Simulation summary

crystal	symmetry	system	experiment	theory	calculated direct gap E_g,dir [eV]
LaScNb2O8	I-4	+1.5% uniaxial strain along [001]	-	mBJ	4.359
γ-GaSe	R3m	-1.2% biaxial strain in the (0001) plane	unstrained GaSe (R3m): band gap = 2.1 eV (Photoluminescence)	rev-vdW-DF2	0.931
ordered Sn₀.₅Ge₀.₅Se	Pmn2₁	-	-	rev-vdW-DF2	0.794
CaTa₂O₆	P4₂/mnm	-	-	PBEsol	2.697